First-principles data

We ran r²SCAN on bcc indium metal and found that its volume is 26.8 Å³/atom. When In (I4/mmm) is measured, the volume is 25.49 Å³/atom (diffraction).
We ran GGA-PBE on the (11-20) surface of CdSiN2 [R3m] (9.5 Å film) and found that its mean distance to the nearest neighbour is 1.832 Å, its distance between the film's outermost nuclei is 9.016 Å and its shortest distance between two atoms is 1.653 Å.
We ran GGA-PBE on a (111)-oriented surface of copper [Fm-3m] (t_film = 4.2 Å) and found that its mean distance to the nearest neighbour is 2.571 Å, its distance between the film's outermost nuclei is 2.098 Å and its shortest distance between two atoms is 2.571 Å.
When a neutral hafnium interstitial in FeB-type hafnium monosilicide (supercell of 32 atoms) is calculated with GGA-PBEsol, the density of states within about 0.4 eV of the Fermi level is 0.391 states/eV per atom.